GGA-PBE predicts that the tantalum niobium nitride TaNbN$_2$ [P$\bar{3}$m1] (ordering with P$\bar{3}$m1 symmetry, 12% of pairs unlike) has a DOS within ~0.4 eV of E$_F$ of 0.184 states/eV per atom. MACE-MPA-0 (machine-learned potential) predicts that In$_6$AsSb$_5$ [Cm] has a Hill shear modulus of 17.34 GPa, a Young's modulus (Voigt–Reuss–Hill average) of 45.69 GPa, a Poisson's ratio from the Hill-averaged bulk and shear moduli of 0.318, an empirically predicted hardness H$_V$ of 2.618 GPa, an aggregate compressional wave velocity V$_P$ of 3.457 km s⁻¹ and a transverse sound velocity v$_t$ of the polycrystalline aggregate of 1.788 km s⁻¹. GGA-PBEsol predicts that the indium gallium oxide In$_3$GaO$_6$ [R3] (-0.8% isotropic strain within the (10$\bar{1}$0) plane) has a m$_e$* of 0.17 mₑ. PBE+D3(BJ) gives 3R-TaS$_2$ a DOS within ~0.2 eV of E$_F$ of 0.728 states/eV per atom, a ⟨v$_F$⟩ of 2.787 10⁵ m/s, a free-carrier plasma energy averaged over all directions of 3.040 eV, an intraband plasma frequency ω$_p$ (E ∥ ab) of 3.695 eV, a ħω_p,c of 0.649 eV and a product of resistivity and electron mean free path, averaged over directions of 16.23 10⁻¹⁶ Ω m². In experiments on TaS2 (P63/mmc), the plasma energy is 2.98 eV (single crystal, in the basal plane, in-plane reflectivity) and the plasma energy is 2.98 eV (roughly, in the basal plane, from the integrated optical conductivity, on a single crystal). rev-vdW-DF2 gives WCr3O12 [Pm] (+3.6% biaxial strain in the (001) plane) a total energy per atom referenced to zero strain of 8.402 meV/atom and an average in-plane normal stress (+ tensile, − compressive) of 3.195 GPa. GGA-PBEsol predicts that LaPd2Si3 [P6/mmm] (remark: doubtful) has a DOS within ~0.2 eV of E$_F$ of 0.441 states/eV per atom. GGA-PBE gives beta-Li$_3$VO$_4$ (remark: without LO-TO splitting) a highest Γ-point phonon frequency of 821 1/cm. In experiments on it, the highest zone-centre phonon is 884 cm⁻¹ (powder, infrared absorption). PBE+D3(BJ) predicts that Mo2SeTe3 [P3m1] (-2.25% biaxial strain in the (0001) plane, other dimensions held) has a mean nearest-neighbor separation of 2.642 Å, a minimum distance from Te to its nearest neighbors of 2.693 Å and a maximum first-shell bond length around tellurium of 2.705 Å. PBE+D3(BJ) predicts that WMoS$_2$Se$_2$ [Pm] (under biaxial strain of -4.5% in the (001) plane, other dimensions fixed) has a mean nearest-neighbor separation of 2.417 Å, a minimum distance from W to its nearest neighbors of 2.372 Å and a maximum first-shell bond length around tungsten of 2.510 Å. MACE-MPA-0 (machine-learned potential) predicts that the scandium titanium oxide Sc$_2$Ti$_2$O$_7$ [C2/m] (+0.75% [100] uniaxial strain) has an average volume per atom of 13.5 Å³/atom. GGA-PBEsol predicts that Mg2GeSiN4 [Pc] (+2.4% uniaxial strain along [100]) has an a of 5.208 Å, a unit-cell parameter b of 5.373 Å, a unit-cell parameter c of 8.313 Å, a density of 3.753 g/cm3, a mean nearest-neighbor separation of 1.851 Å and a minimum distance from N to its nearest neighbors of 1.751 Å. GGA-PBE gives Si$_2$GeSn [Pmm2] an a of 4.095 Å, a unit-cell parameter b of 4.122 Å, a unit-cell parameter c of 5.859 Å, a density of 4.156 g/cm3, a mean nearest-neighbor separation of 2.474 Å and a minimum distance from Ge to its nearest neighbors of 2.461 Å. GGA-PBE gives the lithium bismuth oxide LiBiO$_3$ [R$\bar{3}$c] (remark: without LO-TO splitting) a highest Γ-point phonon frequency of 585 1/cm. GGA-PBE gives the copper gallium fluoride CuGaF$_4$ [R$\bar{3}$m] (remark: doubtful) a DOS within ~0.2 eV of E$_F$ of 0.329 states/eV per atom. rVV10 gives SnMoSe4 [P-6m2] a DOS within ~0.2 eV of E$_F$ of 0.324 states/eV per atom. MACE-MPA-0 (machine-learned potential) predicts that LaTiSO6 [P312] has a C$_{44}$ of 55.70 GPa. GGA-PBE predicts that the scandium lanthanum boride Sc$_3$LaB [Pm$\bar{3}$m] (lattice parameters set to Sc$_3$LaN values) has a DOS within ~0.2 eV of E$_F$ of 1.221 states/eV per atom. r²SCAN gives TaW3Mo2 [Cm] (-3% uniaxial strain along [010]) a maximum first-shell bond length around molybdenum of 2.793 Å and a mean transverse normal strain of 0.998 %. MACE-MPA-0 (machine-learned potential) gives TaNbAsP [P3m1] (+1.2% shear, axes [11$\bar{2}$0] and [0001]) a total energy per atom referenced to zero strain of 1.040 meV/atom and a shearing stress (τ) of 1.700 GPa. TPSS predicts that SnSiO4 [P21/c] (-1% uniaxial strain along [100]) has an average volume per atom of 9.9 Å³/atom. GGA-PBE predicts that the barium titanium tin oxide Ba$_3$Ti$_2$SnO$_9$ [Cmmm] (+1.12% shear, axes [010] and [100]) (remark: doubtful) has a m$_e$* of 1.58 mₑ. RPBE predicts that lonsdaleite (C) (+1.6% isotropic strain within the (0001) plane) has a directional harmonic mean hole mass ⟨1/m$_h$*⟩⁻¹ of 0.455 mₑ, a total energy per atom referenced to zero strain of 10.97 meV/atom and an average in-plane normal stress (+ tensile, − compressive) of 18.43 GPa. As measured, unstrained C (diamond, Fd-3m) has a hole mass of 0.75 m_e (Hall effective mass). r²SCAN gives the potassium tantalum oxide K$_3$TaO$_8$ [I$\bar{4}$2m] (+1.5% isotropic strain within the (001) plane) (remark: doubtful: two programs disagree under PBEsol) a directional harmonic mean hole mass ⟨1/m$_h$*⟩⁻¹ of 4.088 mₑ. GGA-PBE predicts that ZrSi$_2$O$_6$ [C222] (under biaxial strain of +4.5% in the (010) plane, other dimensions fixed) has a mean nearest-neighbor separation of 1.702 Å, a minimum distance from O to its nearest neighbors of 1.662 Å and a maximum first-shell bond length around oxygen of 1.675 Å.